Simulation summary

PBE run on CsCl-type AlSc, +1.2% biaxial strain in the (001) plane finished: near-Fermi-level density of states (DOS, window half-width ≈ 0.2 eV) = 0.434 states/eV per atom, avg. Fermi velocity v_F = 4.583 10⁵ m/s, energy relative to the unstrained structure = 1.022 meV atom⁻¹, avg. in-plane stress (+ = tension) = 0.687 GPa
MACE-MPA-0 (machine-learned potential) run on monoclinic TiHfSiGe in Pm (remark: without LO-TO splitting) finished: highest optical phonon frequency at Γ = 363 cm^-1
PET-OMat-S+D3(BJ) (machine-learned potential) run on B3 zinc monoxide (remark: without LO-TO splitting) finished: highest optical phonon frequency at Γ = 378 cm^-1; vs observed: ZnO (P63mc): highest zone-centre phonon 551.7 cm⁻¹ (single crystal, 10 K, inelastic neutron scattering)
LDA run on tetragonal RhTi2 in I4/mcm (remark: doubtful: it includes the strain energy of another functional's geometry) finished: formation energy = -0.42 eV atom⁻¹
rev-vdW-DF2 run on SnGeSeTe in Pm, -0.8% uniaxial strain along [010] finished: volume = 27.8 Å^3/atom
PBEsol run on ZrTa3Si2 in Pmc21, +1.5% biaxial strain in the (001) plane finished: volume = 16.9 Å^3/atom
PET-OMAD-S+D3(BJ) (machine-learned potential) run on orthorhombic ZrHfGa2P4F2 in Imm2, at 8 GPa finished: volume = 14.8 Å^3/atom
PBE run on C11b Ni2Ta, at 3 GPa finished: volume = 13.1 Å^3/atom; vs observed: Ni2Ta (I4/mmm) at ambient pressure: volume 13.11 Å³/atom (diffraction)